Calculated properties

According to DFT-LDA, WMo$_{3}$Te$_{8}$ (tungsten molybdenum telluride) (space group Imm2) has a calculated VBM–CBM gap of 0.77 eV.

According to DFT-LDA, CaMn$_{2}$PAs (space group I4mm) has a calculated VBM–CBM gap of 0.00 eV.

When unstrained CuAl2 (CuAl2 type, I4/mcm) is measured, the band gap is 0 eV (a metal, no gap). According to SCAN, CuAl2 (space group I4/mmm) (+2.4% biaxial strain in the (001) plane) has a calculated VBM–CBM gap of 0.00 eV.

At the GGA-PBEsol level, Li$_{4}$ClI$_{3}$ (space group Cm) (at 0.5 GPa) shows a calculated VBM–CBM gap of 4.13 eV.

Measurements on LaHfNO2 (Pnma) find a band gap of 3.35 eV. According to revTPSS, LaHfNO2 (space group Pmma) has a calculated VBM–CBM gap of 1.26 eV.

At the HSE06@PBE level, matlockite-type lanthanum oxychloride (-1.5% biaxial strain in the (001) plane) shows a calculated VBM–CBM gap of 6.24 eV.

At the GGA-PBE level, Ti$_{2}$NbMoS$_{8}$ (titanium niobium molybdenum sulfide) (space group P3m1) shows a calculated VBM–CBM gap of 0.00 eV.

According to HSE06@PBE, HfZrGe2O8 (space group C2/m) (+1.5% uniaxial strain along [010]) has a calculated VBM–CBM gap of 3.07 eV.